First-principles data

bcc Fe (Im-3m), +1% biaxial strain in the (110) plane by OFR2 => density of states N(E) averaged over approximately EF ± 0.2 eV 0.900 states/eV per atom, mean Fermi velocity ⟨vF⟩ 4.088 10⁵ m/s, degree of spin polarisation around EF 48.42 %, maximum site-projected spin moment 2.190 Bohr magnetons, strain energy Es 1.839 meV atom⁻¹, mean in-plane stress σ∥ (positive = tensile) 3.314 GPa [experiment: unstrained Fe (bcc, Im-3m): ordered moment = 2.22 μB (for Fe, polarised neutron diffraction)]
BCo₂ (I4/mcm, no. 140) by OFR2 => density of states N(E) averaged over approximately EF ± 0.2 eV 0.816 states/eV per atom, degree of spin polarisation around EF -43.98 %, maximum site-projected spin moment 1.170 Bohr magnetons [experiment: ordered moment = 0.764 μB (for Co, saturation magnetization)]